ordered MnTe$_{0.5}$Se$_{1.5}$ (#6) / r²SCAN+rVV10 / volume 22.2 Å³/atom
MoS$_{1.744}$O$_{0.256}$ (#160), random substitutional alloy / r²SCAN+rVV10 / volume 17.5 Å³/atom
Zn$_{2}$Sn$_{2}$As$_{3}$P (#5) / r²SCAN+rVV10 / volume 24.3 Å³/atom
orthorhombic LaTiO3 (Pnma) / r²SCAN+U / volume 12.6 Å³/atom [observed: volume = 12.52 Å³/atom (diffraction)]
vulcanite copper monotelluride (#59) / r²SCAN+rVV10 / volume 22.7 Å³/atom [observed: volume = 22.45 Å³/atom (diffraction)]
SrCuTe$_{0.733}$S$_{0.267}$F (#129), random substitutional alloy / DFT-r2SCAN / volume 19.7 Å³/atom
Hg0.257Cd0.743Te (F-43m), random alloy / r²SCAN+rVV10 / volume 34.6 Å³/atom
SrBi$_{0.5}$Sb$_{1.5}$O$_{6}$ (#162), random substitutional alloy / DFT-r2SCAN / volume 14.9 Å³/atom